| compound | space group | functional | energy of formation [eV per atom] | lab value |
|---|---|---|---|---|
| CaTiGeO5 | Cc | hybrid DFT (HSE06) | -2.73 | - |
| Ca3 Ga5 Si5 Sr2 | P-6m2 | r²SCAN+rVV10 | -0.55 | - |
| H4 Rh3 Sc1 | P-43m | DFT (r2SCAN) | -0.46 | - |
| Bi1 F6 Na1 | R-3 | r²SCAN+rVV10 | -2.37 | - |
| 3R-MoTe2 | R3m | vdW-DF3-opt2 | -0.25 | MoTe2 (P21/m): formation enthalpy -84 kJ/mol (powder, 298.15 K, quoted from O'Hare and Hope) |
| RbPdBi | P213 | r²SCAN+rVV10 | -0.32 | - |
| Rb1 Sb3 Te5 | Pnma | r²SCAN+rVV10 | -0.34 | - |
| N1 Nb2 Zn1 | P6_3/mmc | DFT-PBEsol | -0.67 | - |
| Cu1 K2 Sr1 | P-3m1 | DFT (r2SCAN) | -0.01 | - |
| Ag3 K1 O4 | Pm-3n | DFT (r2SCAN) | -0.45 | - |
| NaCl-type DyS | - | DFT (r2SCAN) | -2.28 | - |
| Bi1 Br1 Cl2 | Cmcm | r²SCAN+D4 | -1.00 | - |